- MgRhPuO6 (space group P-31c): r2SCAN+U formation energy -2.10 eV per atom
- monoclinic Sc8As4S3 (space group C2/m): r2SCAN meta-GGA formation energy -1.69 eV per atom
- hexagonal Ba2CuAgP2 (space group P-6m2): r2SCAN+rVV10 formation energy -0.87 eV per atom
- Ni4CuZn (space group Cmmm): r2SCAN meta-GGA formation energy -0.05 eV per atom
- monoclinic CeIn3Br6 (space group P2_1/c): r2SCAN+U formation energy -1.33 eV per atom
- rhombohedral Ba2OS (space group R-3m): r2SCAN+rVV10 formation energy -2.55 eV per atom
- orthorhombic Y2Fe3Ge4 (space group Cmce): r2SCAN meta-GGA formation energy -0.39 eV per atom
- triclinic C16H10Fe2N2O5S (space group P-1): r2SCAN+rVV10 formation energy -0.23 eV per atom
- orthorhombic K3AgH4 (space group Imm2): r2SCAN meta-GGA formation energy -0.15 eV per atom
- orthorhombic Fe3Al (space group Immm): r2SCAN meta-GGA formation energy -0.17 eV per atom; vs experiment: Fe3Al (Fm-3m): formation enthalpy -78 kJ/mol (assessed experimental data)
- monoclinic Rb8Rh3O8 (space group C2/m): r2SCAN+rVV10 formation energy -1.19 eV per atom
- cubic Mg4Rh7Sb6 (space group Im-3m): r2SCAN meta-GGA formation energy -0.58 eV per atom
- hexagonal Ga2O3 (space group P6_3/mmc): r2SCAN meta-GGA formation energy -2.00 eV per atom; vs experiment: Ga2O3 (C2/m): formation enthalpy -1083.5 kJ/mol, or -2.2459 eV/atom (298 K)
- trigonal NaSrBiBr6 (space group P-31c): r2SCAN+rVV10 formation energy -1.54 eV per atom
- hexagonal Co3SnGe2 (space group P6/mmm): r2SCAN meta-GGA formation energy -0.06 eV per atom
- monoclinic C6H12ClNO2 (space group P2_1): r2SCAN+rVV10 formation energy -0.43 eV per atom
- orthorhombic Sr4SbAsN (space group Cmcm): r2SCAN+rVV10 formation energy -1.12 eV per atom
- tetragonal YCu9Sn2 (space group P4/mbm): r2SCAN meta-GGA formation energy -0.15 eV per atom
- triclinic Sr6MgW4O18 (space group P1): r2SCAN+U formation energy -2.77 eV per atom
- tetragonal Ce4PaO10 (space group I4/m): r2SCAN meta-GGA formation energy -3.84 eV per atom
- triclinic C14H34N12O12S4 (space group P-1): r2SCAN+rVV10 formation energy -0.54 eV per atom
- triclinic C12H6Cl2N4O5 (space group P-1): r2SCAN+rVV10 formation energy -0.02 eV per atom
- monoclinic K3BrF6 (space group P2_1/c): r2SCAN meta-GGA formation energy -2.17 eV per atom
- monoclinic Y4ScS7 (space group Cm): r2SCAN meta-GGA formation energy -2.36 eV per atom
- trigonal Rb3Mn2GeBr9 (space group P-3m1): r2SCAN+U+rVV10 formation energy -1.42 eV per atom
- FrLaZnTe3 (space group Cmcm): r2SCAN+rVV10 formation energy -1.33 eV per atom
- Ag3InF6 (space group R-3c): r2SCAN meta-GGA formation energy -1.80 eV per atom
- Tm2O2S (space group P-3m1): r2SCAN meta-GGA formation energy -3.60 eV per atom
- tetragonal Sr2MgIn7 (space group P-4m2): r2SCAN meta-GGA formation energy -0.42 eV per atom
- tetragonal Rb2TcIBr5 (space group I4mm): r2SCAN+rVV10 formation energy -1.24 eV per atom
- cubic ZrCo4Pd (space group F-43m): r2SCAN meta-GGA formation energy -0.23 eV per atom
- cubic Mg7Bi (space group Fm-3m): r2SCAN meta-GGA formation energy -0.04 eV per atom